Crystal, Space group, Theory, Formation energy from the elements [eV/atom], expt.
K2TeBr2F4, I4/mmm, r2SCAN, -2.1, -
novgorodovaite (Ca2(C2O4)Cl2·2H2O), -, r²SCAN+rVV10, -1.9, -
barytocalcite barium calcium carbonate, -, r2SCAN, -2.4, -
copper titanium sulfide Cu4TiS4, I-42m, PBE, -0.6, -
BaMnPb intermetallic, P4/nmm, r2SCAN, -0.5, -
K2OsO2(OH)4, I4mm, r²SCAN+rVV10, -1.3, -
HoAuCd intermetallic, P-62m, r2SCAN, -0.7, -
Rb3NiF6, I4/m, r²SCAN+U, -2.6, -
Sb2S3 (antimony trisulfide), Cm, r²SCAN+rVV10, -0.2, Sb2S3 (phase not stated): formation enthalpy -33.9 kcal/mol (lilac form; from rhombic S)
rubidium sodium gadolinium oxide Rb3Na2Gd5O10, P-1, r2SCAN, -2.8, -
beryllium manganese nitride BeMn2N2, I4/mmm, r2SCAN, -0.6, -
CdSiTe4Zn, I-4, HSEsol, -0.4, -
Ni3BeSi4, R3m, r2SCAN, -0.4, -
PuSbTe, P4/nmm, r²SCAN+rVV10, -1.1, -
nickel cobalt aluminum oxide NiCoAlO4, P2/c, r²SCAN+U, -2.0, -
Y2NiRh intermetallic, Fm-3m, r2SCAN, -0.6, -
VO(OH)2, C2/c, r²SCAN+U, -1.8, -
CsHgGaF6, Pmmm, r²SCAN+rVV10, -2.5, -
barium manganese uranium oxide Ba2MnUO6, Fm-3m, r²SCAN+U, -3.2, -
PrGa2, P6/mmm, PBE, -0.7, "formation enthalpy -207.9 kJ/mol, or -0.7182 eV/atom (high-temperature direct synthesis calorimetry)"
barium tin sulfide BaSnS2, C2/c, r²SCAN+rVV10, -1.5, -
thallium manganese fluoride Tl7Mn2F11, C2/m, r²SCAN+U, -2.2, -
Ag2ZnCl4, I-42m, HSEsol, -0.9, -
zinc palladium fluoride ZnPdF6, P2_1/c, r²SCAN+rVV10, -1.9, -